## Sr2GaTaO6 [I4/m], (100) surface, 5.5 Å film
HSE03 results
computed energy band gap: 4.45 eV

## Si2CGe [P3m1], (11-20) surface, 6.8 Å film
MS2 results
ionization potential: 4.59 eV

## orthorhombic MgSiN2 [Pna21]
GLLB-SC results
computed smallest valence-to-conduction band gap at the same k-point: 7.129 eV
experiment: MgSiN2 (Pna21): smallest direct gap = 6.35 eV (film, optical transmittance)

## Ta3CN2 [Amm2], (010)-oriented surface, d_slab = 18.5 Å
PBE results
vacuum work function: 4.43 eV